DFT results

Within r2SCAN+rVV10, NaTe (P21/c) is found to have an incompressibility of 24 GPa.
In experiments on SiO2 (P3221), the formation enthalpy is -910.6 kJ/mol (298.15 K, CODATA key value). Within r2SCAN meta-GGA, SiO2 (I-42d) is found to have an enthalpy of formation of -2.9 eV per atom.